According to PBE, a 2D form of MoS$_2$ (molybdenum(IV) sulfide) (biaxial in-plane strain ε = +3.6%) has a lowest optical phonon frequency at Γ (imaginary shown as negative) of 264.1 cm⁻¹.
According to PBEsol, ThRu$_2$Ge$_2$ (I4/mmm) has a lowest optical phonon frequency at Γ (imaginary shown as negative) of 89.50 cm⁻¹.
At the MACE-MPA-0 (machine-learned potential) level, ZrTa$_5$N$_6$ (C2/m) shows a lowest optical phonon frequency at Γ (imaginary shown as negative) of -81.42 cm⁻¹.
At the LDA level, NiAs-type nickel monosulfide ((0001) in-plane biaxial strain of +1.2%) shows a lowest optical phonon frequency at Γ (imaginary shown as negative) of 82.18 cm⁻¹.
According to GFN1-xTB (tight binding), GeSi2 (P-3m1) (-2% biaxial strain in the (0001) plane) has a lowest optical phonon frequency at Γ (imaginary shown as negative) of 58.57 cm⁻¹.
At the PBEsol level, α-germanium(IV) nitride ((0001) in-plane biaxial strain of -2.4%) shows a lowest optical phonon frequency at Γ (imaginary shown as negative) of 108.1 cm⁻¹, an average ε$_∞$ of 5.111, an isotropically averaged refractive index n(λ → ∞) of 2.261 and a birefringence Δn (n$_e$ − n$_o$) of 0.043. In experiments on unstrained Ge3N4 (Fd-3m), the refractive index is 2.4 (Brillouin scattering combined with laser ultrasonics).
At the PET-MAD-S 1.6 (machine-learned potential) level, Ta2O5 (Cmmm) shows a lowest optical phonon frequency at Γ (imaginary shown as negative) of -27.14 cm⁻¹.
According to PBEsol, PbZnSe$_2$ (R-3m) ((0001) in-plane biaxial strain of -3.6%) has a lowest optical phonon frequency at Γ (imaginary shown as negative) of 34.32 cm⁻¹.